S2Te2WZr (Pm) by LDA → density of electronic states g(E) within roughly 0.4 eV on either side of the Fermi level 0.332 states/eV per atom
HoOs2Sn2 (I4/mmm), at 1 GPa by PBEsol → volume per atom 20.9 Å³ per atom
Mn2O4S (P2/c), at the lattice parameters of Zn2SO4 by PBEsol → calculated VBM–CBM gap 0.00 eV
indium(II) selenide (InSe), two-dimensional crystal, isotropic in-plane strain of +4.8% by HSE06 → VBM depth below vacuum 6.23 eV
silver orthovanadate (Ag3VO4) (P-1), +3% equibiaxial strain in (001), other strain components zero by HSE06 → calculated VBM–CBM gap 2.19 eV
CdMgSSe (P3m1), under biaxial strain of +1.5% in the (11-20) plane by PBE → CBM effective mass 0.16 m_0
Al2InN8Sc3Y2 (Pmm2), +1.8% [100]/[010] shear strain by r2SCAN → calculated VBM–CBM gap 1.07 eV
Co2PdNi (R-3m), -3% biaxial strain in the (0001) plane, other dimensions held by PBEsol → density of electronic states g(E) within roughly 0.2 eV on either side of the Fermi level 1.104 states/eV per atom, spin polarization P close to the Fermi level -60.45 %, largest single-site spin moment (m_max) 1.701 μB, total energy per atom referenced to zero strain 40.27 meV/atom, average in-plane stress (σxx + σyy)/2 (tensile > 0) -20.30 GPa
cubic silver metaniobate by PBE → volume per atom 12.7 Å³ per atom [lab value: AgNbO3 (Pbcm): volume 12.15 Å³/atom (292 K, diffraction)]
Se2Te (P43212), +2% equibiaxial strain in (110), other strain components zero by PBE → CBM effective mass 0.27 m_0
Ga5Lu3Ni (P-62m), +1% [0001] uniaxial strain by MS2 → volume per atom 17.7 Å³ per atom
N8Si3Zr3 (C2) by MACE-MPA-0 (machine-learned potential) → volume per atom 12.2 Å³ per atom
SbSi2Ti2Y (P4mm), external pressure of 2 GPa by PBE → density of electronic states g(E) within roughly 0.2 eV on either side of the Fermi level 0.888 states/eV per atom
carborundum (SiC) (P-6m2), under uniaxial strain of +2% in the [1-100] direction, other dimensions fixed by r2SCAN+rVV10 → calculated smallest valence-to-conduction band gap at the same k-point 2.132 eV [lab value: unstrained SiC (3C, F-43m): smallest direct gap 6.0 eV (298 K)]
ordered Ge1.5Si1.5N4 (R-3m), under biaxial strain of +1.5% in the (0001) plane by PW91 → calculated VBM–CBM gap 2.38 eV
Ga2AlBAs4 (Pm) by revPBE+D3(BJ) → calculated smallest valence-to-conduction band gap at the same k-point 0.612 eV
alarsite (aluminum orthoarsenate) by PBEsol (remark: doubtful: it includes the strain energy of another functional's geometry) → E_form -1.81 eV/atom [lab value: formation enthalpy -2.4721 eV/atom (298.15 K)]
Pb2Te3Zn (I4/mmm) by r2SCAN → unit-cell edge length a 4.539 Å, c-axis lattice parameter 18.46 Å, crystal density 7.529 g/cm3, mean NN distance 2.885 Å, shortest Te nearest-neighbour distance 2.726 Å, longest center-to-vertex distance in the Te coordination polyhedron 3.210 Å
Ge2HfO8Zr (Pmmm) by r2SCAN (remark: without LO-TO splitting) → maximum zone-center phonon frequency (no LO-TO splitting) 889 cm^-1
ordered Hf0.5Ti0.5O2 (I-4m2), external pressure of 10 GPa by PBE → unit-cell edge length a 3.871 Å, c-axis lattice parameter 9.834 Å, crystal density 6.545 g/cm3, mean NN distance 1.966 Å, shortest O nearest-neighbour distance 1.955 Å, longest center-to-vertex distance in the O coordination polyhedron 2.127 Å [lab value: Hf0.5Ti0.5O2 (Pbcn) at ambient pressure: density 7.21 g/cm³]
C2Sc4SeTe (R3m) by r2SCAN+D3(BJ) → calculated smallest valence-to-conduction band gap at the same k-point 0.703 eV
O6Pb2RuTi (Pmm2), under biaxial strain of +0.8% in the (001) plane by PBE → largest single-site spin moment (m_max) 0.406 μB, total energy per atom referenced to zero strain 0.973 meV/atom, average in-plane stress (σxx + σyy)/2 (tensile > 0) 1.556 GPa
ordered Hf0.25Zr0.75O2 (P-4m2), -0.8% [001] uniaxial strain by GW (G₀W₀@PBE) → calculated smallest valence-to-conduction band gap at the same k-point 5.666 eV
ordered CdSe0.4Te0.6 (I-4m2), external pressure of 4 GPa by PBE → volume per atom 30.8 Å³ per atom